DFT results

With r²SCAN, we obtain for scandium hafnium silicide (ScHfSi₂) (Amm2) a Wulff shape elongation of 1.09, an equilibrium crystal shape (ECS) flatness of 1.09, an area fraction of the dominant facet family in the Wulff shape of 65.6 %, an average surface energy of the equilibrium crystal shape of 1.58 J m⁻², an energy of formation for a particle 5 nanometres in size of -0.618 eV atom⁻¹ and a particle sphericity from the Wulff construction of 0.90.
With r²SCAN+rVV10, we obtain for a (102)-oriented surface of Cu₂MgSiTe₄ (I-4) an E_vac − E_VBM (semilocal DFT) of 5.17 eV and an E_vac − E_CBM (semilocal DFT) of 4.35 eV.
With r²SCAN, we obtain for Sc₅As₂Se (Pnma) an E_form of -1.27 eV atom⁻¹.
With r²SCAN+rVV10, we obtain for InGe₂Sb (I-42d) a calculated band gap of 0.00 eV.
With r²SCAN, we obtain for Cᵢ in wurtzite CdTe a binding energy Eb of one inserted C atom of -5.08 eV, a relaxation volume of one C interstitial of -4.6 Å3 and a net spin moment change of the simulation cell after inserting one carbon atom of 0.00 Bohr magnetons.
Calculations on cerium palladium antimonide (Ce₃Pd₆Sb₅) (Pmmn) with r²SCAN yield a net spin moment of 0.00 μB per atom.
With HSE06, we obtain for BeZnSi2As4 (I-4) a net spin moment of 0.00 μB per atom.
Calculations on rock-salt GaN (Fm-3m) with r²SCAN yield an E_form of -0.18 eV atom⁻¹. Experimentally, GaN (P63mc) has a formation enthalpy of -100 kJ/mol.